compound & space group & case & theory & result & experiment \\
\hline
Si$_3$As$_4$ & I-42m, no. 121 & - & HSE06 & calculated least direct gap 1.15 eV & - \\
ScZr$_9$Al$_2$ & P4/mmm, no. 123 & (100) slab & r2SCAN & surface energy 1.62 J/m² & - \\
magnesium hafnate & R3c, no. 161 & - & r2SCAN & density 7.36 g/cm³; energy above competing phases 35 meV/atom; cohesive energy 6.78 eV/atom & - \\
TlCu2Se2S & Cmc21 & (010) surface & r2SCAN & work function 5.46 eV & - \\
NbS3-I & P-1 & - & HSE06, with r²SCAN's spin-orbit correction & calculated band gap in the cell 1.09 eV & band gap 1.0 eV (photoconduction edge) \\
Fe$_2$Cd & Fd-3m, no. 227 & (211) slab & r2SCAN & surface energy 1.54 J/m² & - \\
LaMg$_3$(CN$_2$)$_2$F$_5$ & Cm, no. 8 & - & HSE06 & calculated band gap 4.90 eV & - \\
AuInSe$_2$ & Fdd2, no. 43 & light: 520, lifetime: 1, gap: HSE06, bands: semilocal & HSE06, with r²SCAN's spin-orbit correction & calculated band gap in the cell 1.96 eV & - \\